Computed values

Measurements on Li3VO4 (Pmn21) find a volume of 10.65 Å³/atom (diffraction). At the r²SCAN+U level, Li3VO4 in P-43n shows a volume of 10.2 Å³/atom. At the r²SCAN+U level, orthorhombic Ba$_2$Co$_2$O$_5$ in Pmn2$_1$ shows a volume of 15.8 Å³/atom.